formula & symmetry & case & functional & remark & result & observed \\
\hline
CdSiSb2 & P4/mmm & on the lattice of CuSiSb2 & DFT (PBEsol) & - & density of states within about 0.2 eV of the Fermi level 0.467 states/eV per atom & - \\
yttrium ruthenium silicide (YRu3Si2) & P6/mmm, hexagonal & biaxially strained by -3% in the (0001) plane, cell otherwise fixed & DFT (PBE) & doubtful: the k-mesh, or the interpolation on it, may be too coarse & density of states within about 0.2 eV of the Fermi level 0.890 states/eV per atom & - \\
PtNiSn2 intermetallic & P-3m1, trigonal & - & r2SCAN meta-GGA & - & density of states within about 0.2 eV of the Fermi level 0.426 states/eV per atom; mean Fermi velocity 8.547 10⁵ m/s & - \\
Ti3CoPd2Ge3 & Amm2 & - & r2SCAN meta-GGA & - & density of states within about 0.2 eV of the Fermi level 0.702 states/eV per atom & - \\
tungsten(IV) sulfide (WS2) & - & isolated sheet, +1.5% uniaxial strain along the shortest lattice vector & GFN1-xTB (tight binding) & - & density of states within about 0.2 eV of the Fermi level 0.309 states/eV per atom; energy relative to the unstrained cell 1.802 meV/atom; uniaxial stress, positive in tension 1.010 N/m & - \\
Cr2Se3 & R-3 & - & AM05 & - & density of states within about 0.2 eV of the Fermi level 0.168 states/eV per atom; largest spin moment on one atom 2.638 μB & ordered moment 2.6 μB (for Cr, 6.5 K, quoted from the magnetic structure study of Adachi et al.) \\
LiGaZr2O6 & P4/mmm & - & r2SCAN meta-GGA & - & density of states within about 0.2 eV of the Fermi level 0.509 states/eV per atom & - \\
SnTiMoSe6 & Cm & - & LAK & doubtful & density of states within about 0.2 eV of the Fermi level 0.418 states/eV per atom & - \\
lanthanum cobalt niobium sulfide (La2CoNbS6) & P4/mmm, tetragonal & - & DFT (PBEsol) & - & density of states within about 0.2 eV of the Fermi level 0.632 states/eV per atom; spin polarisation near the Fermi level 16.48 % & - \\
Ni2PdIn3 intermetallic & Cmmm, orthorhombic & - & DFT (PBEsol) & - & density of states within about 0.2 eV of the Fermi level 0.483 states/eV per atom & - \\
AuCuSn2 & Pnnm & +2% uniaxial strain along [010], other dimensions held & r2SCAN meta-GGA & - & density of states within about 0.2 eV of the Fermi level 0.318 states/eV per atom & - \\
HfZr2TaN4 & P4mm & - & DFT (PBE) & - & density of states within about 0.2 eV of the Fermi level 0.343 states/eV per atom & - \\